## Al3Nb2Pd in P63/mmc, No. 194
DFT (r2SCAN) results
density ρ: 6.62 g/cm3
energy relative to the most stable decomposition products: -64 meV per atom
cohesive energy: 5.26 eV atom⁻¹
electronic density of states at the Fermi level N(EF): 0.24 per eV per atom

## B3Ru2 in P63/mmc, No. 194, (10-10) surface
RPBE results
hydrogen adsorption energy calculated with the RPBE functional: -0.377 eV

## CuNi2O4 in C2/m, No. 12, (31-1) surface
DFT (r2SCAN) results
electron work function: 5.4 eV

## O8Sn3Ti in Immm, No. 71
hybrid DFT (HSE06) results
theoretical band gap: 3.6 eV

## As12CaRu4 in Im-3, No. 204, (301) surface
DFT (r2SCAN) results
surface formation energy: 1.1 J/m^2

## CuDyRh in Imma, No. 74
DFT (r2SCAN) results
remark: 4f moments left out
magnetic moment per atom: 0.0 Bohr magnetons per atom

## AgTa2Te4 in C2/m, No. 12, (101) surface, slab: large
the study of adsorption in HSE06+D4 (starting from r2SCAN+rVV10's structures) results
energy of adsorption of CO from the D4-corrected HSE06 hybrid functional: -1.33 eV

## MgO6Pb2Te in C2/m, No. 12, (110) surface
r2SCAN+U results
surface formation energy: 0.9 J/m^2

## CdMg12O36Zn23 in Cm, No. 8
r2SCANh results
magnetic moment per atom: 0.0 Bohr magnetons per atom

## NbVC in P3m1
DFT (r2SCAN) results
G-modulus: 81 GPa
Young's modulus: 217 GPa

## Mo24PSi7 in Im-3, No. 204
DFT (r2SCAN) results
density ρ: 9.03 g/cm3
energy relative to the most stable decomposition products: 20 meV per atom
cohesive energy: 5.66 eV atom⁻¹
electronic density of states at the Fermi level N(EF): 0.45 per eV per atom

## GaLa3N in Pm-3m, No. 221
DFT (r2SCAN) results
mean atomic volume: 26 Å3/atom

## HfSiO4 in I41/amd
DFT (r2SCAN) results
mean atomic volume: 11 Å3/atom
observed: volume 10.73 Å³/atom (diffraction)

## O5Te2 in P21, No. 4, P_{Te}
the study of a defect (r2SCAN, against HSE06's band edges) results
E_f(defect) at EF = (EV + EC)/2 for the most favorable chemical potentials: 1.54 eV

## Cu3SSe3Ta in R3m, No. 160
hybrid DFT (HSE06) results
theoretical lowest direct bandgap: 3.09 eV
theoretical band gap including spin-orbit coupling: 2.47 eV

## HfMg16O32Ti7 in C2, No. 5, (001) surface
DFT (r2SCAN) results
surface formation energy: 1.3 J/m^2